Calculated properties

compound, space group, system, theory, result, observed
Al3SiO5N, P1, -, r²SCAN, heat of formation -2.76 eV/atom, -
KIn₃S₄, R3̄m, -, r²SCAN, crystal density 4.45 g/cm3; energy relative to competing phases 69 meV/atom; cohesive energy E_c 3.35 eV/atom, -
CoMn₂O₄, P2/m, -, r²SCAN+rVV10, largest atom-resolved magnetic moment 4.07 μ_B; volume magnetization μ_0M 0.16 T; ferromagnetic stabilization energy relative to the lowest competing magnetic order -96 meV per magnetic atom, CoMn2O4 (spinel): saturation moment per atom 0.014 μB (4 K)
TlPaS₃, Fd3̄m, -, HSE06, calculated energy band gap 2.08 eV, -
Li₂ZnCl₄, I4̄, -, r²SCANh, calculated energy band gap 6.25 eV, -
EuI₂, Pnma, -, r²SCAN+rVV10, average volume per atom 36.8 Å3/atom, "volume 41.82 Å³/atom (293 K, diffraction)"
KFe₂Ni₄Se₂, P4/mmm, -, GGA-PBE, largest atom-resolved magnetic moment 2.95 μ_B; volume magnetization μ_0M 0.00 T; absolute value of the spin polarization at E_F 0.0 %; ferromagnetic stabilization energy relative to the lowest competing magnetic order -1 meV per magnetic atom, -
ordered AgI₀.₅Br₀.₅, P4/mmm, -, r²SCAN+rVV10, magnetic moment 0.00 Bohr magnetons per atom, -
BaAgAs, P63/mmc, -, DD-RSH-CAM with spin-orbit coupling, calculated energy band gap 0.64 eV, -
β-NiO(OH), C2/m, -, r²SCAN+rVV10, calculated smallest direct gap 0.32 eV, -
ordered Cs₀.₅RbNa₁.₅P, P3m1, "gap: HSE06, wavelength: 589, thickness: 500", "r²SCAN with independent particles and HSE06's gap, where absorption reaches 1 per μm", optical absorption edge taken at α = 1 μm⁻¹ 0.65 eV, -
LiSi₂B, P4₂/ncm, -, GGA-PBE, average volume per atom 13.2 Å3/atom, -